Calculated properties

Crystal; Symmetry; System; Theory; Remark; Result; expt.
ScBiO3; #155; -; DFT-LDA; doubtful: it includes the strain energy of another functional's geometry; E_f -2.48 eV atom⁻¹; -
bcc titanium; -; -; spline MEAM (force field); -; mean atomic volume 17.5 Å3/atom; volume 17.68 Å³/atom (298 K, diffraction)
V6CuNi; Pm-3; -; MACE-MPA-0 (machine-learned potential); -; "v_L (polycrystal) 5.495 km/s; shear sound speed (polycrystalline) 2.851 km/s; elastic Debye temperature θ_D 406.3 K"; -
wurtzite InN; P63mc; -3% biaxial strain in the (10-10) plane; GFN1-xTB (tight binding); without LO-TO splitting; ω_max(Γ) 445 cm^-1; InN (F-43m): highest zone-centre phonon 457 cm⁻¹ (film, Raman scattering)
InGaTe2; #160; -; MACE-MPA-0+D3(BJ) (machine-learned potential); -; "VRH shear modulus G 16.43 GPa; polycrystalline Young's modulus (Hill) 40.86 GPa; elastic modulus C11 61.71 GPa; elastic modulus C12 22.83 GPa; elastic modulus C13 10.77 GPa; elastic modulus C33 37.93 GPa"; -
Cd2PI; #156; (0001) biaxial strain, ε_∥ = -2.4%, ε_⊥ = 0; rev-vdW-DF2; -; calculated band gap 0.00 eV; -
BaPbTi2O6; Pmm2; on the lattice of BaPbZr2O6; GGA-PBEsol; -; harmonic average of the effective mass of holes over crystal directions 1.241 m₀; -
IrSbS; Pmn21; -; DFT-LDA; -; mean atomic volume 18.5 Å3/atom; IrSbS (Pca21): volume 18.23 Å³/atom (diffraction)